Computed values

r²SCAN+rVV10 predicts that CaCu$_4$Al$_8$ in I4/mmm has a shear modulus of 77 GPa and a Young's modulus of 186 GPa.
r2SCAN meta-GGA gives the (001) face of Fe$_8$Zn in I4/mmm a work function Φ of 3.77 eV.
r²SCAN+rVV10 predicts that InSbS$_2$ in R$\bar{3}$m has a magnetization M of 0.00 Bohr magnetons per atom.
r²SCAN+rVV10 predicts that the (100) surface of Ca2AgSbO6 in P21/m (remark: may be polar) has a specific surface energy of 1.29 J/m2.
In experiments on MoPt2Si3 (Pmc21), the volume is 14.57 Å³/atom (293 K, diffraction). r2SCAN meta-GGA gives MoPt$_2$Si$_3$ in Pmc2$_1$ a V/N of 14.7 Å³/atom.
r2SCAN meta-GGA predicts that ZrTa$_5$C$_6$ in C2/m has a shear modulus of 222 GPa and a Young's modulus of 540 GPa.
r2SCAN meta-GGA gives the (20$\bar{1}$) face of Sr$_2$(O$_2$)F$_2$ in C2/m a specific surface energy of 0.30 J/m2.
the study of a defect (r²SCAN+rVV10, against HSE06's band edges, with one trapped carrier's self-interaction removed) gives a silver-on-mercury substitution (Ag$_{Hg}$) in MgHg$_2$S$_3$ in Imm2 a formation energy of the defect with the Fermi level at mid-gap, under growth conditions that favour it of 0.56 eV and a mid-gap defect formation energy minimised over sites and allowed chemical potentials of 0.56 eV.
r²SCAN+U predicts that BaCu$_8$Mg$_2$V$_6$O$_{26}$ in Pm has a calculated band gap of 0.83 eV.
HSE06+D3 gives Cu2BeGeTe4 in I-42m a calculated band gap of 0.24 eV.
the study of doping limits (r²SCAN, against HSE06's band edges) gives CdZnS$_2$ in I$\bar{4}$2d an n-type dopability limit below the conduction-band minimum (CBM) of -0.42 eV and a p-type pinning energy relative to the VBM of -0.14 eV.
HSE06 hybrid DFT gives Mg$_2$Sn$_3$O$_8$ in P6$_3$mc a minimum direct CB1–CB2 splitting near the CBM (HSE06, up to 5 eV) of 1.67 eV.
DD-r²SCANH with spin-orbit coupling gives Cs3GaSe3 in P21/c a calculated band gap of 4.09 eV.
In experiments on IrGa (Pm-3m), the volume is 13.55 Å³/atom (diffraction). r2SCAN meta-GGA predicts that CsCl-type IrGa has a V/N of 13.9 Å³/atom.
r²SCAN, at 300 K with vibrations gives Ti2In2N in R-3m a phonon-corrected volume V at 300 K from the r2SCAN meta-GGA of 16.66 Å³/atom.
r²SCAN+rVV10 predicts that Sr3P2 in C2/m has a V/N of 32.2 Å³/atom.